Lu3V2MnGe6 [Cmmm, #65] was studied in PBE, where its volume equals 17.6 Å³ per atom.

HgTe [F-43m] was studied in LDA, where its volume equals 33.2 Å³ per atom. Experiment gives it a volume of 33.70 Å³/atom (diffraction).

Within MS2, Hf2Ni2Sn [P4/mbm, #127] (+0.75% axial strain in the [100] direction) is found to have a DOS within ~0.2 eV of EF of 0.427 states/eV per atom.

Within PBE+U, V3CrO6 [C2, #5] is found to have an a-axis length of 9.824 Å, a unit-cell parameter b of 5.117 Å, a c-axis length of 8.851 Å and a β angle of the conventional unit cell of 107.4 deg.

Within PBE, Cd2Zn2TeSe3 [Fmm2, #42] is found to have a formation energy per atom of -0.59 eV per atom.

PbMg2I6 [R3m, #160] (uniaxial strain ∥ [0001]: -2.4%, transverse dimensions constant) was studied in LDA, where its theoretical smallest valence-to-conduction band gap at the same k-point equals 2.591 eV.

K2NiF4-type La2NiO4 was studied in PBEsol, where its volume equals 13.8 Å³ per atom. In the lab, it shows a volume of 13.61 Å³/atom (diffraction).

Ge3SiO8 [Cmmm] (+0.5% biaxial strain in the (100) plane) was studied in PBE, where its a-axis length equals 6.227 Å, its unit-cell parameter b equals 6.294 Å, its c-axis length equals 5.742 Å, its density ρ equals 5.518 g cm⁻³, its average nearest-neighbor distance equals 1.852 Å and its shortest bond length from O to its first coordination sphere equals 1.807 Å.

Within TPSS, MgZn2In2O6 [R3m, #160] is found to have a hole eff. mass (directional harmonic avg.) of 1.268 m_e.

Pt2CuAl6 [I4/mmm, #139] (under biaxial strain of +1.5% in the (001) plane, other dimensions fixed) was studied in EAM (force field), where its ΔE vs. the undeformed cell equals 4.192 meV per atom and its average in-plane stress (tensile positive) equals 2.494 GPa.

Within PBE, BiAlPAs [Pmm2] is found to have a volume of 28.3 Å³ per atom.

BaHfZn2 [P4/mmm] was studied in PBE, where its formation energy per atom equals -0.04 eV per atom.

GaAlAsSb [R3m, #160] (strained +3% in shear between [1-100] and [11-20]) was studied in SevenNet-l3i5+D3(BJ) (machine-learned potential) (remark: without LO-TO splitting), where its highest optical phonon frequency at Γ equals 313 cm^-1.

AgSbSe2 [P4/mmm, #123] (+0.75% axial strain in the [110] direction) was studied in r²SCAN, where its theoretical VBM–CBM gap equals 0.00 eV. In the lab, unstrained AgSbSe2 (Fm-3m) shows a band gap of 0.58 eV (298 K).

Within PBEsol, Pd2Cu2InSnBi2 [P3m1, #156] is found to have a DOS within ~0.2 eV of EF of 0.353 states/eV per atom.

Within SCAN, Ba2TiSnO6 [P4/mmm, #123] (+1.2% axial strain in the [001] direction) is found to have an electron effective mass m* of 0.39 m_e.